formula  space group  case  method  remark  result  measured
NaLuPoTe  R3m, no. 160  superlattice with a 1 + 1 repeat  MS0  -  ΔHf -1.15 eV/atom  -
NbNi  P4/mmm  on the lattice of NbPt  AM05+SOC  -  N(E) within ~0.2 eV of EF 1.044 states/eV per atom; largest single-site spin moment (m_max) 0.001 Bohr magnetons  -
Hf3S4Se2  P3m1  -  LDA  -  average electron effective mass 0.55 m_e  -
Heusler NbCo2Al  Fm-3m  +3% shear strain between [001] and [110]  LDA  -  magnetic moment 0.43 μ_B/atom  unstrained NbCo2Al (L2_1, Fm-3m): saturation moment per atom = 0.338 μB
TiMo2CN2  I4mm, no. 107  -  PBEsol  -  ΔHf -0.70 eV/atom  -
tantalum nickel silicide (TaNiSi)  P-62m, no. 189  -  PBEsol  -  incompressibility 229 GPa  -
intermetallic Ta5Ru  Cmmm, no. 65  [100] axis strained uniaxially by +4.5%  PET-OMat-S (machine-learned potential)  -  cell volume per atom 17.7 A^3/atom  -
rocksalt indium nitride  -  ε = +1% along [111], all other strain components zero  TM  -  N(E) within ~0.2 eV of EF 0.026 states/eV per atom; strain-induced change in total energy 1.238 meV atom⁻¹; σ_uniaxial (tensile > 0) 3.245 GPa  -
ordered Sn0.5Ge0.5O2  I41md, no. 109  -  optB88-vdW  -  mixing energy relative to GeO2 and SnO2 in the P42/mnm structure 44.82 meV atom⁻¹  -
lead magnesium tin selenide (Pb2MgSnSe4)  P2/m, no. 10  -  HISS  -  cell volume per atom 26.5 A^3/atom  -
strontium tin lead oxide (Sr4SnPbO8)  C2/m, no. 12  -  SevenNet-0 (machine-learned potential)  -  cell volume per atom 16.1 A^3/atom  -
calcium zinc oxide (CaZn7O8)  P3m1, no. 156  -  r2SCAN  -  unit-cell edge length a 6.602 Å; lattice parameter c 5.250 Å; density 5.243 g/cm3; average nearest-neighbor distance ⟨dNN⟩ 1.979 Å; minimum distance from Zn to its nearest neighbors 1.943 Å; longest Zn bond length in the first coordination shell 2.005 Å  -
Sc3GeTe2  P-3m1, no. 164  -  rMS-RPBEl  -  N(E) within ~0.2 eV of EF 0.410 states/eV per atom  -
intermetallic Ru2Al3  P-3m1, no. 164  -  AM05  -  min. optical phonon freq. at Γ (imag. as negative) 156.1 cm-1  -
Ti2Rh2Co3Ni  Fmmm  +2.4% uniaxial strain along [001], other dimensions held  PBEsol  -  min. optical phonon freq. at Γ (imag. as negative) 100.5 cm-1  -
intermetallic AgNi5  Pmmm, no. 47  -  PBEsol  -  magnetic moment 0.48 μ_B/atom  -
HgGaF4  P-1  -  RS-DDH  -  calculated lowest direct band-gap energy E_dir 4.275 eV  -
HgCd4Se4Te  Imm2  -  PET-OMAD-S (machine-learned potential)  without LO-TO splitting  maximum zone-center phonon frequency (no LO-TO splitting) 184 cm-1  -
NiCuIn4  P4/mmm  -  HSE06  -  N(E) within ~0.2 eV of EF 0.296 states/eV per atom; Hill-averaged shear modulus GH 38.96 GPa; Young's modulus (Voigt–Reuss–Hill average) 99.72 GPa; C11 124.9 GPa; C12 57.94 GPa; C13 46.96 GPa  -
ordered K0.5Na0.5InI1.5Br0.5  Pm, no. 6  -  HSE06  -  highest Gamma-point phonon wavenumber of the calculated cell 128.4 cm-1; mixing energy relative to KNaIn2I4 and KNaIn2Br4 in the P2/m structure 5.694 meV atom⁻¹  -
copper thiophosphate  P-43m, no. 215  -  PET-OMAD-S (machine-learned potential)  -  Hill-averaged shear modulus GH 33.53 GPa; Young's modulus (Voigt–Reuss–Hill average) 89.89 GPa; C11 121.2 GPa; C12 80.39 GPa; C44 46.74 GPa; Poisson's ratio νH in the Hill approximation 0.341  -
barium molybdate  Cmcm, no. 63  -  PBEsol  doubtful  density 4.414 g/cm3  BaMoO4 (scheelite, I41/a): density = 4.975 g/cm³
β-lead(II) oxide  Pbcm, no. 57  +0.5% equibiaxial strain in (100)  rVV10  -  calculated lowest direct band-gap energy E_dir 2.027 eV  unstrained PbO (P4/nmm): smallest direct gap = 2.84 eV (300 K, optical absorption)
tantalum vanadium molybdenum oxide (TaV2MoO6)  R3, no. 146  at 7.5 GPa  PBEsol  doubtful: it relaxed to a cell whose proportions differ from the given one's by over 8%  cell volume per atom 10.0 A^3/atom  -